Simulation summary

Ge4Si3 (space group R3m, #160) (-3.6% equibiaxial strain in (0001)) was studied in GFN1-xTB (tight binding), where its mean atomic volume equals 22.2 A^3/atom. MnFe2Ni9 (space group Cmmm, #65) was studied in MACE-MPA-0 (machine-learned potential), where its mean atomic volume equals 11.3 A^3/atom. Hf3Pd (space group P63/mmc, #194) (under 5 GPa) was studied in CHGNet 0.3.0 (machine-learned potential), where its mean atomic volume equals 19.6 A^3/atom. rhombohedral LiNbO3 (space group R3c, #161) ([0001] axis strained uniaxially by +1.2%) was studied in PBE, where its mean atomic volume equals 10.9 A^3/atom. In experiments on unstrained LiNbO3 (R3c), the volume is 10.63 Å³/atom (293 K, diffraction). Within GFN1-xTB (tight binding), PbGeSi14 (space group P-4m2, #115) is found to have a mean atomic volume of 23.1 A^3/atom. Within MACE-MPA-0 (machine-learned potential), Fe2GaP (space group P21, #4) is found to have a mean atomic volume of 11.6 A^3/atom. NaLaSn2O6 (space group Fm-3m, #225) (under 2.5 GPa) was studied in r2SCAN, where its mean atomic volume equals 12.9 A^3/atom. Sc2AlN3 (space group Immm, #71) was studied in r2SCAN, where its mean atomic volume equals 10.5 A^3/atom. Ho2O2Se (space group P-3m1, #164) was studied in PET-OMat-S (machine-learned potential), where its mean atomic volume equals 17.2 A^3/atom. When it is measured, the volume is 16.98 Å³/atom (diffraction). Within RPBE, ordered Ga0.5Al0.5Sb (space group P-4m2, #115) is found to have a mean atomic volume of 30.9 A^3/atom. Within revPBE+D3(BJ), CsPbSnI5 (space group Fmmm, #69) ([010] axis strained uniaxially by +1%) is found to have a mean atomic volume of 40.6 A^3/atom. Within LDA, hexagonal close-packed Tm is found to have a mean atomic volume of 28.2 A^3/atom. As measured, it has a volume of 30.27 Å³/atom (diffraction).